In the lab, LiFePO4 (Pnma) shows a refractive index of 1.696 (triphylite, at 589 nm, least principal value) and a size of the birefringence of 0.007 (triphylite, at 589 nm).
Q: What does HSE06 give for LiFePO4 (Pnma) (on the r2SCAN+D3 structure) (remark: on the structure from r²SCAN+D3, of the electrons alone, at long wavelengths)?
A: The refr. index is 1.71 and the optical birefringence is 0.0173.

In experiments on Cs2SnP2Se6 (P21/c), the band gap is 2.06 eV (monoclinic).
Q: What does G₀W₀@r²SCAN give for Cs2SnP2Se6 (P21/c) (on the r2SCAN+rVV10 structure)?
A: The calculated min. direct gap is 3.29 eV.

Q: What does HSE06 give for cubic OV (structure optimized with r2SCAN+U)?
A: The calculated min. direct gap is 3.63 eV.

In the lab, AuSc (Pm-3m) shows a = 3.369 Å (experimental lattice constant quoted from earlier work).
Task: estimate the HSE06 result for AuSc (Pm-3m, no. 221).
Answer: cell length a 3.393 Å

Experiment gives Na2In2GeSe6 (Cc) a band gap of 2.47 eV (monoclinic).
Q: What does DD-RSH-CAM with spin-orbit coupling give for Na2In2GeSe6 (Cc) (on the r2SCAN+rVV10 structure)?
A: The calculated Eg is 3.0 eV.

Experiment gives B2U (P6/mmm) a volume of 11.28 Å³/atom (diffraction).
Q: What does AM05 give for B2U (P6/mmm, no. 191)?
A: The volume per atom is 11 Å³/atom.

Experimentally, BLiO2 (P21/c) has a volume of 9.26 Å³/atom (diffraction).
Q: What does MACE-MPA-0 (a learned potential that was trained on PBE), at its own relaxed structure and not DFT's give for α-BLiO2?
A: The volume per atom is 10 Å³/atom.

In experiments on C2CaMgO6 (R-3), a = 4.806, c = 16.006 Å (dolomite).
Task: estimate the LAK result for dolomite (C2CaMgO6).
Answer: cell length a 4.812 Å and lattice parameter c 15.955 Å

Task: estimate the HLE17 result for Ba3P4S16Tb2 (Pbcn, no. 60) (using the r²SCAN-relaxed structure) (remark: 4f levels left out).
Answer: calculated min. direct gap 2.73 eV

Experiment gives I2Mo (Cmce) a = 15.803, b = 12.562, c = 12.562 Å (diffraction, on the paper's own axes).
Task: estimate the r²SCAN-L result for I2Mo (Cmce, no. 64).
Answer: cell length a 16.577 Å, length of lattice vector b 12.804 Å and lattice parameter c 12.800 Å

In experiments on O6SrTa2 (Pnma), the band gap is 4.4 eV (orthorhombic).
Task: estimate the r²SCAN0 result for O6SrTa2 (Pnma, no. 62) (using the r²SCAN-relaxed structure).
Answer: calculated Eg 6.0 eV

Experimentally, BrRb (Fm-3m) has a band gap of 7.7 eV (single crystal).
Q: What does PBE0 give for NaCl-type BrRb (after r2SCAN+rVV10 structural relaxation)?
A: The calculated min. direct gap is 6.25 eV.

When FeO4W (P2/c) is measured, the ordered moment is 4.75 μB (for Fe, at 30 K, by neutron diffraction, on a powder).
Q: What does revPBE+D3 give for ferberite (FeO4W) (P2/c, no. 13) (remark: D3 may have made this false)?
A: The spin magnetic moment μS on the iron atom is 3.31 μ_B.

Experimentally, TbB2 (P6/mmm) has a = 3.296, c = 3.889 Å (diffraction).
Task: estimate the vdW-DF3-opt2 result for TbB2 (P6/mmm).
Answer: cell length a 3.285 Å and lattice parameter c 3.887 Å

Task: estimate the HSE06 result for AlCl3 (C2/m, no. 12).
Answer: calculated Eg 6.9 eV

Task: estimate the rVV10 result for HfGeO4 (I41/a).
Answer: calculated Eg 3.8 eV

In the lab, CGeV2 (P63/mmc) shows a = 2.999, c = 12.242 Å (293 K, powder XRD).
Task: estimate the PBE0 result for CGeV2 (P63/mmc, no. 194).
Answer: cell length a 2.985 Å and lattice parameter c 11.860 Å

Task: estimate the PBE result for Ba3NiO9Ta2 (P-3m1, no. 164) (remark: of the electrons alone, at long wavelengths).
Answer: refr. index 2.32 and optical birefringence 0.00805

Q: What does r²SCANh give for Hg3S4Tl2 (C2/c, no. 15)?
A: The calculated min. direct gap is 2.68 eV.

Experimentally, GeO2 (P42/mnm) has a C33 of 599.4 GPa (single crystal, ultrasonics), a C44 of 161.5 GPa (rutile structure, 298 K) and a C66 of 258.4 GPa (rutile structure, 298 K).
Task: estimate the BEEF-vdW result for rutile GeO2 (P42/mnm).
Answer: c33 494 GPa, c44 130 GPa and c66 222 GPa

Experimentally, N4Th3 (R-3m) has a formation enthalpy of -310 kcal/mol (298 K).
Q: What does r²SCAN+D4 give for N4Th3 (R-3m, no. 166)?
A: The enthalpy of formation is -1.9 eV per atom.

Q: What does r²SCAN+rVV10 give for double perovskite Ca2InNbO6?
A: The enthalpy of formation is -3.0 eV per atom.

Measurements on Mn2Nb (P63/mmc) find a = 4.86, c = 7.96 Å (MgZn2 type (C14)).
Q: What does LDA give for C14 Mn2Nb?
A: The cell length a is 4.714 Å and the lattice parameter c is 7.735 Å.

Experiment gives AlLiO6Si2 (C2/c) a formation enthalpy of -3055 kJ/mol (α-spodumene).
Task: estimate the revPBE+D3 result for spodumene (AlLiO6Si2).
Answer: enthalpy of formation -2.8 eV per atom

Experimentally, B2CLuNi2 (I4/mmm) has a Debye temperature of 360 K (calorimetric, specific heat).
Task: estimate the LAK result for B2CLuNi2 (I4/mmm, no. 139).
Answer: longitudinal sound speed cl 6.03 km/s, vT 3.15 km/s and θ_Debye 468 K

Experiment gives BLi2Pt3 (P4332) a volume of 12.84 Å³/atom (diffraction).
Q: What does rVV10 give for BLi2Pt3 (P4332, no. 212)?
A: The volume per atom is 14 Å³/atom.

Experimentally, Na2O11Ta4 (R-3c) has a smallest direct gap of 4.5 eV (powder, UV-vis diffuse reflectance).
Task: estimate the LC-ωPBE result for natrotantite (Na2O11Ta4) (using the r²SCAN-relaxed structure).
Answer: calculated min. direct gap 10.68 eV

Experimentally, Ba3Ho2P4S16 (Pbcn) has a = 19.088, b = 10.248, c = 12.565 Å (293 K, diffraction, on the paper's own axes).
Q: What does HSE06 give for Ba3Ho2P4S16 (Pbcn, no. 60)?
A: The cell length a is 19.318 Å, the length of lattice vector b is 10.377 Å and the lattice parameter c is 12.704 Å.

Measurements on O3SrTi (Pm-3m) find a volume of 11.91 Å³/atom (diffraction).
Q: What does r2SCAN give for cubic O3SrTi (Pm-3m, no. 221)?
A: The volume per atom is 12 Å³/atom.

As measured, CuNd2O4 (I4/mmm) has a volume of 13.53 Å³/atom (diffraction).
Task: estimate the r²SCAN+rVV10 result for T′-phase CuNd2O4.
Answer: volume per atom 14 Å³/atom

Measurements on HfPt (Cmcm) find a formation enthalpy of -226 kJ/mol (experimental value quoted from Gachon et al.).
Task: estimate the BEEF-vdW, with its ensemble's spread result for B33 HfPt (Cmcm, no. 63).
Answer: enthalpy of formation -1.1 eV per atom

Measurements on P2Zn3 (P42/nmc) find a band gap of 1.51 eV (300 K).
Q: What does TASK give for tetragonal P2Zn3 (using the r²SCAN-relaxed structure)?
A: The calculated min. direct gap is 1.11 eV.